First-principles data

A neutral vacant nickel site (Va_Ni) in cubic NiAsSe (P2₁3) (24-atom cell, from the pure elements) was studied in DFT-PBE, where its formation energy E_f equals 1.7 eV.
Within DFT (LDA), a gallium substitutional on silicon (Ga_Si) (site 1 of 2) in α-silicon nitride (P31c) (1 in 12) (remark: doubtful) is found to have a total magnetization of the cell of 0.500 μ_B and a maximum local spin moment of 0.051 μ_B.
In the lab, ZnO (P63mc) shows a volume of 11.90 Å³/atom (293 K, diffraction). Within WC, ZnO (F-43m) is found to have an average volume per atom of 12 Å^3/atom.
Within PET-OMAD-S (machine-learned potential), the (010) surface of monoclinic GaAgSeTe (Cm) (4.0 Å film) (remark: doubtful: the cells may differ in a second way, such as a distortion that only some of them made, so their differences needn't come from the stated change) is found to have an E_surf of 0.3 J/m2.
Within optB86b-vdW, the (11-20) surface of WSiC2 (P3m1) (7.7 Å film) (remark: doubtful: it includes the strain energy of another functional's geometry) is found to have an E_surf of 2.4 J/m2.
Within PBE+D3(BJ), a free-standing 2D crystal of rhombohedral Sn₂GeSe₆ (R3̄) (1 layer) is found to have an E_vac − E_CBM of 5.3 eV.
Within LAK, trigonal ZnHgSe₂ (P3m1) is found to have a calculated bandgap energy of 0.5 eV.
In experiments on bulk Li2ZrO3 (C2/c), the smallest direct gap is 5.5 eV (powder, UV-vis diffuse reflectance). Within HSE06@PBE, the (010) surface of monoclinic Li2ZrO3 (C2/c) (13.6 Å film) is found to have a calculated min. direct gap of 4.908 eV.
A tungsten substitutional on titanium (W_Ti) in orthorhombic TiSi (titanium monosilicide) (Cmmm) (1 in 16) was studied in DFT-r2SCAN, where its DOS near EF (about ±0.4 eV) equals 0.568 states/eV per atom.
Within PBE+U, a copper substitutional on zinc (Cu_Zn) (site 1 of 3) in monoclinic Zn₃CdO₄ (Pm) (1 in 12) is found to have a total magnetization of the cell of 1 μ_B and a maximum local spin moment of 0.726 μ_B.
A lead substitutional on aluminum (Pb_Al) in tetragonal AlGa₃Sb₂As₂ (P4̄m2) (1 in 4) was studied in DFT-r2SCAN, where its calculated largest eigenvalue gap in the neighborhood of the Fermi level equals 0.316 eV and its calculated HOMO-LUMO gap equals 0.000 eV.
As measured, bulk ZnSe (wurtzite, P63mc) has a band gap of 2.8 eV (0 K, direct). Within HSEsol, the (101̄0) surface of 2H-zinc selenide (6.9 Å film) is found to have a calculated min. direct gap of 2.884 eV.
Cd4Te2SeS (P-42m) was studied in DFT-PBE, where its average volume per atom equals 32 Å^3/atom.
A neutral Ga-on-As antisite (next to 4 Ga) in Ga4AlAs5 (Imm2) (30-atom cell, from the pure elements) was studied in DFT-PBEsol (remark: doubtful), where its formation energy E_f equals 2.0 eV.
monoclinic Mg₈S₆TeSe (Pm) was studied in r2SCAN+D3(BJ), where its average volume per atom equals 24 Å^3/atom.
Within MACE-MPA-0 (machine-learned potential), the (100) surface of TiNiGeSi (Pmn21) (5.7 Å film) is found to have an E_surf of 1.3 J/m2.
Within WC, the (110) surface of Ba2YNbO6 (Fm-3m) (11.9 Å film) is found to have an ionisation energy of 5.0 eV.
Within DFT-PBEsol, the (111) surface of vacancy-ordered double perovskite cesium hexabromostannate (6.2 Å film) is found to have an ionisation energy of 6.3 eV.
Within SevenNet-0 (machine-learned potential), a neutral vacant fluorine site (Va_F) in fluorite calcium fluoride (48-atom cell, F-rich) is found to have a formation energy E_f of 6.1 eV.
Within revPBE, a neutral vacant niobium site (Va_Nb) in tetragonal Ru₉Nb₂Ta (P4/mmm) (24-atom cell, from the pure elements) (remark: doubtful: it includes the strain energy of another functional's geometry) is found to have a formation energy E_f of 4.1 eV.
The (100) surface of orthorhombic Ir₂TaZrSi₂ (Pmn2₁) (7.7 Å film) was studied in DFT-r2SCAN (remark: doubtful: it includes the strain energy of another functional's geometry), where its E_surf equals 2.8 J/m2.
Measurements on LiInO2 (I41/amd) find an optical gap of 4.0 eV (from a Tauc plot, at an unstated temperature, by diffuse reflectance, on a powder). tetragonal lithium indium oxide was studied in mBJ, where its calculated largest eigenvalue gap in the neighborhood of the Fermi level equals 3.746 eV and its calculated HOMO-LUMO gap equals 3.746 eV.
The (110) surface of zinc-blende GaSb (F-43m) (8.6 Å film) was studied in PET-MAD-S 1.6 (machine-learned potential), where its E_surf equals 0.6 J/m2.
A sodium substitutional on calcium (Na_Ca) in tetragonal Ti₂CaSrO₆ (I4̄2m) (1 in 4) was studied in DFT-r2SCAN, where its ΔE_sub equals 4.8 eV.